formula; space group; system; functional; remark; result; expt.
ordered K0.2Li0.8I; I-4; -; DFT (r2SCAN); -; "density ρ 3.13 g cm⁻³; energy relative to competing phases 38 meV atom⁻¹; cohesive energy E_c 2.76 eV per atom"; -
ZrCrSi; Pnma; -; DFT (r2SCAN); -; bulk modulus 126 GPa; -
Ag3FeCl6; P-31m; -; r2SCAN+rVV10; -; formation energy from the elements -0.81 eV per atom; -
CdNi2O4; Imma; -; r2SCAN+U; -; magnetic moment 0.29 μB/atom; -
RbBi2BrF6; Cmmm; -; r2SCAN+rVV10; -; "density ρ 6.21 g cm⁻³; cohesive energy E_c 3.81 eV per atom"; -
P2NHF4; C2/c; -; r2SCAN+D4; -; calculated smallest valence-to-conduction band separation at the same k-point 4.11 eV; -
Tl2Cd3Te4; Ibam; -; hybrid DFT (HSE06); -; calculated smallest valence-to-conduction band separation at the same k-point 1.17 eV; -
Cs2Ag2F5; P4/mmm; -; DFT (r2SCAN); -; formation energy from the elements -2.06 eV per atom; -
CsNaNi2F6; Amm2; -; r2SCAN+rVV10; -; magnetic moment 0.00 μB/atom; -
HfCo3B2; P6/mmm; non-spin-polarized; DFT (PBE); -; cell volume per atom 10.2 Å³ per atom; HfCo3B2 (P6/mmm): volume 10.27 Å³/atom (diffraction)
Ga2Se2S; Cc; -; DFT (r2SCAN); -; formation energy from the elements -0.74 eV per atom; -
La3MnON4; I4/mcm; -; DFT (PBE); -; calculated bandgap 0.00 eV; -
Lu2Si2O7; C2/m; -; DFT (r2SCAN); -; "density ρ 6.24 g cm⁻³; energy relative to competing phases -28 meV atom⁻¹; cohesive energy E_c 6.93 eV per atom"; density 6.23 g/cm³ (thortveitite type, monoclinic)
Na2PdAs2; P21/c; -; r2SCAN+rVV10; -; "shear modulus μ 33 GPa; Young's modulus E 85 GPa"; -
LiCoF4; Pnc2; element: Co; PBEsol+U+V (U and V by linear response); -; maximum atomic moment m_max within PBEsol+U+V 2.99 μB; -
Re4Os5Pd; Amm2; non-spin-polarized; DFT (r2SCAN); -; "density ρ 20.98 g cm⁻³; cohesive energy E_c 7.54 eV per atom; DOS(E_F) 0.526 per eV per atom"; -
LiMg2In; Fm-3m; -; hybrid DFT (HSE06); -; calculated bandgap 0.00 eV; -
UIr2; Fd-3m; -; DFT (PBE); -; "maximum local magnetic moment 1.41 μB; net magnetization 0.00 T; absolute DOS spin polarization at E_F 0.0 %; energetic preference for ferromagnetism over the lowest-lying alternative ordering -1 meV per magnetic atom"; -
VSO4; Cmcm; -; DFT (r2SCAN); -; magnetic moment 0.00 μB/atom; -
TlBiF6; R-3; -; hybrid DFT (HSE06); -; calculated bandgap 3.16 eV; -
tetragonal LiBO2; -; gap: G0W0, wavelength: 589, thickness: 500; r2SCAN with independent particles and G0W0's gap, where absorption reaches 1 per μm; by direct transitions alone, 1.09 eV above the indirect gap; E(α = 1 μm⁻¹) 11.92 eV; -
Sr4CaPtIn2; Fmmm; pair: In Pt; PET-MAD, in a cluster expansion on structures that the potential relaxed and DFT didn't; -; chemical ordering energy from a cluster expansion fitted to a machine-learning potential 21 meV atom⁻¹; -
URu2Pt; P4/mmm; -; DFT (r2SCAN); -; magnetic moment 0.00 μB/atom; -
ordered In0.5Al0.5P; Pmn21; -; r2SCANh; -; "calculated smallest valence-to-conduction band separation at the same k-point 2.43 eV; density ρ 3.70 g cm⁻³; energy relative to competing phases 21 meV atom⁻¹"; In0.5Al0.5P (alloy, F-43m): smallest direct gap 2.69 eV (film, 5 K)